First-principles data

Formula; Symmetry; System; measured; Functional; Remark; Result
trigonal Zr3Ta2; P3m1; -; -; EAM (force field); doubtful: it relaxed to a cell whose proportions differ from the given one's by over 8%; C44 25.89 GPa
SnSi3; P3m1; at 1.5 GPa; -; DFT-r2SCAN; -; ΔV/V0 -1.920 %
hexagonal HfCo6Ge6; P6/mmm; uniaxial [1-100] strain of -1.6%; -; DFT-PBE; -; "D(E) averaged from about 0.4 eV below to about 0.4 eV above EF 0.736 states/eV per atom; total energy per atom referenced to zero strain 2.874 meV per atom; uniaxial stress (+ tensile, − compressive) -4.263 GPa"
tin monoxide; -; isolated sheet; -; DFT (LDA); -; ionization energy 5.76 eV
cubic lanthanum aluminate; -; uniaxial [110] strain of -1%; -; DFT-PBE; -; electron effective mass 0.58 m₀
monoclinic Hf2TiS3Se3; Cm; -; -; PET-MAD-S 1.6+D3(BJ) (machine-learned potential); -; atomic volume 22.6 Å3/atom
PtCu3Sn4; P2/m; +2% biaxial strain in the (010) plane, other dimensions held; -; r2SCAN+SOC; -; D(E) averaged from about 0.2 eV below to about 0.2 eV above EF 0.364 states/eV per atom
hexagonal CoRh; P-6m2; -; -; DFT-PBE; doubtful; D(E) averaged from about 0.2 eV below to about 0.2 eV above EF 1.133 states/eV per atom
orthorhombic Pt2AgZn; Pmmm; (100) in-plane biaxial strain of -2%; -; optB88-vdW; -; "D(E) averaged from about 0.2 eV below to about 0.2 eV above EF 0.329 states/eV per atom; mean carrier speed at the Fermi energy 7.925 10⁵ m/s; total energy per atom referenced to zero strain 8.775 meV per atom; average of the two in-plane principal stresses (tension taken as positive) -4.200 GPa"
monoclinic ordered Hf0.5Zr0.5O2; Pc; uniaxial [010] strain of +2.4%; -; DFT-PBEsol; -; "first-shell Hf bond distance (max.) 2.266 Å; mean ε_trans -0.606 %"
Al2AsP; P-4m2; -; -; SCAN; -; lowest ω_opt(Γ) (< 0 if imaginary) 125.1 cm⁻¹
ordered Hf0.5Ti0.5SSe; -; isolated sheet, +1% equibiaxial in-plane strain; -; DFT-PBE; -; electron work function 5.52 eV
trigonal Ga2AlN3; P3m1; uniaxial [11-20] strain of +3%; -; LDA (VWN); -; electron effective mass 0.21 m₀
monoclinic Al2SiO5; C2/c; -; Al2SiO5 (sillimanite, Pnma): bulk modulus = 171 GPa (isothermal, K' refined as 4(3)); DFT-PBEsol; -; K0 240 GPa
monoclinic ordered W0.25Mo0.75N; P2/m; uniaxial ε_[010] = +1%, ε⊥ = 0; -; DFT-PBEsol; -; "D(E) averaged from about 0.2 eV below to about 0.2 eV above EF 0.438 states/eV per atom; total energy per atom referenced to zero strain 1.716 meV per atom; uniaxial stress (+ tensile, − compressive) 6.078 GPa"
trigonal SiPdGe; P31m; -; -; DFT-PBE; -; "D_calc 6.831 g/cm^3; mean distance to the closest neighbouring atom 2.499 Å; cell parameter a 6.430 Å; c 4.218 Å; avg. NN distance at the Si site (11 neighbors) 2.903 Å"
tetragonal VNbO4; I-4m2; moments aligned ferromagnetically; -; DFT-r2SCAN; -; calculated energy band gap 0.00 eV
In2GaAlO6; P-6m2; +0.5% biaxial strain in the (0001) plane; -; PBE0@PBE; -; calculated min. direct gap 4.133 eV
tetragonal Na2VGeO5; P4/nmm; -; -; PBE+U; -; atomic volume 13.1 Å3/atom
orthorhombic ordered Hf0.25Ti0.75Si2; C222; (001) in-plane biaxial strain of +1%; -; DFT (LDA); -; atomic volume 14.3 Å3/atom
tetragonal MnRuSn4; I422; -; -; DFT-PBE; -; magnetization M 0.49 Bohr magnetons per atom
rhombohedral AgCu3O2; R-3m; -; -; SevenNet-l3i5 (machine-learned potential); doubtful: it relaxed to a cell whose proportions differ from the given one's by over 8%; "C11 90.84 GPa; C12 79.05 GPa; C13 65.72 GPa; C33 79.21 GPa; C44 1.67 GPa"
Ag3AuCu2Sn2; Pm; +1.5% biaxial strain in the (010) plane; -; PW91; doubtful; total energy per atom referenced to zero strain 2.226 meV per atom
monoclinic InCu3O2; P2; (001) in-plane biaxial strain of +3.6%; -; DFT-PBE; -; "cell parameter a 4.855 Å; lattice constant b 4.543 Å; c 9.071 Å; D_calc 5.730 g/cm^3; mean distance to the closest neighbouring atom 1.950 Å; shortest bond length from O to its first coordination sphere 1.845 Å"
L12 TiPt3; -; -; volume = 14.80 Å³/atom (diffraction); DFT-PBE; -; atomic volume 15.4 Å3/atom
trigonal ordered In0.5Al0.5Sb; P3m1; uniaxial [11-20] strain of -0.75%; -; DFT-r2SCAN; -; lowest ω_opt(Γ) (< 0 if imaginary) 39.57 cm⁻¹
Y2InAlN4; P3m1; -; -; PBE0; -; calculated min. direct gap 2.805 eV
Fe5CoNi2B8; Pm; +1% uniaxial strain along [100]; -; MACE-MPA-0 (machine-learned potential); -; atomic volume 7.9 Å3/atom
Nb3WO8; Immm; at 5 GPa; -; PET-MAD-S 1.6 (machine-learned potential); -; atomic volume 11.3 Å3/atom
ordered W0.5Mo0.5VO5; -; isolated sheet; -; HSEsol; -; largest local spin magnetic moment μ_spin 1.029 Bohr magnetons
tetragonal KNi2Se2; I4/mmm; (001) in-plane biaxial strain of +2%; -; DFT-r2SCAN; -; "D(E) averaged from about 0.2 eV below to about 0.2 eV above EF 1.104 states/eV per atom; total energy per atom referenced to zero strain 3.315 meV per atom; average of the two in-plane principal stresses (tension taken as positive) 1.177 GPa"
tetragonal AuAlTeSe; P4/nmm; -; -; DFT-PBE; -; D(E) averaged from about 0.2 eV below to about 0.2 eV above EF 0.252 states/eV per atom